K1 O3 Tc1 [Pm-3m] by PBEsol -> calculated bandgap 0.00 eV
B1 Ge1 Li1 O4 [I-4] by r²SCAN+rVV10 -> calculated bandgap 5.49 eV
Cu3 Na1 Te2 [R-3m] by HSE06 with spin-orbit coupling -> calculated bandgap 0.77 eV
Ga1 Nb1 O6 Sr2 [I4/mmm] by DD-r²SCANH with spin-orbit coupling -> calculated bandgap 5.39 eV; vs measured: Ga1 Nb1 O6 Sr2 (I4/m): band gap = 3.8 eV (powder, diffuse reflectance)
BaAcAgO3 [Pmmn] by r2SCAN -> calculated bandgap 0.89 eV
Ba1 O5 Sr4 [I4/mmm] by HSE06 -> calculated bandgap 3.61 eV
Al1 Na1 S4 Sn1 [I-4] by r2SCAN -> calculated bandgap 2.95 eV
rubidium carbonate [P6<sub>3</sub>/mmc] by r2SCAN -> calculated bandgap 3.89 eV
monoclinic lead phosphate by r²SCAN+rVV10 -> calculated bandgap 4.04 eV
indium monotelluride [R3m] by HSE06 -> calculated bandgap 1.10 eV; vs measured: InTe (tetragonal TlSe-type, I4/mcm): band gap = 0.4 eV (77 K, scanning tunnelling spectroscopy)
Cl2 Pb1 Te2 Tl1 [Cmcm] by r²SCAN+rVV10 -> calculated bandgap 0.00 eV
Rb2 Te2 Zn1 [Pmmn] by HSE06 -> calculated bandgap 1.62 eV
K2 O6 Sb1 Ta1 [Imma] by r2SCAN -> calculated bandgap 3.58 eV
thorium diselenide [P-62m] by HSE06 -> calculated bandgap 0.53 eV
beryllium diphosphide [I4<sub>1</sub>/amd] by HSE06 -> calculated bandgap 0.40 eV
H4 N2 O3 [Cmm2] by optB86b-vdW -> calculated bandgap 3.13 eV
Bi1 O2 S1 Sc1 [P3m1] by HSE06 -> calculated bandgap 3.01 eV
cubic antiperovskite Ca<sub>3</sub>PN by r2SCAN -> calculated bandgap 1.14 eV
F8 Pb1 Pt1 [C2] by HSE06 -> calculated bandgap 2.99 eV
Na2Be2O3 [C2/m] by r2SCAN -> calculated bandgap 3.89 eV
Ac1 Po1 [Fm-3m] by r²SCAN+rVV10 -> calculated bandgap 0.00 eV
rutile titanium dioxide by r²SCAN+rVV10 -> calculated bandgap 2.22 eV; vs measured: band gap = 3.0 eV (rutile)
Br2 Cl1 Ge1 Tl1 [Cm] by r²SCAN+rVV10 -> calculated bandgap 1.03 eV
orthorhombic lead antimonate [Ima2] by G0W0 with spin-orbit coupling -> calculated bandgap 3.62 eV
Ga1 Ru3 Y2 [R-3m] by r2SCAN -> calculated bandgap 0.00 eV
Dion–Jacobson CsBa<sub>2</sub>Nb<sub>3</sub>O<sub>10</sub> by HSE06 -> calculated bandgap 2.76 eV; vs measured: band gap = 3.25 eV (powder, diffuse reflectance)
Ge6 Si1 [R-3] by HSE06 -> calculated bandgap 0.99 eV
Be1 K2 Se2 [Ibam] by HSE06 -> calculated bandgap 3.77 eV
CaF2 [Pnma] by HSE06 -> calculated bandgap 10.02 eV; vs measured: CaF2 (Fm-3m): band gap = 12.0 eV (approximate value)
C2 Ca1 Na2 O6 [P1] by HSE06 -> calculated bandgap 6.23 eV
ScAlN2 [P3m1] by HSE06 -> calculated bandgap 4.50 eV
Ca1 Cd1 Mg1 [P4/nmm] by PBEsol -> calculated bandgap 0.00 eV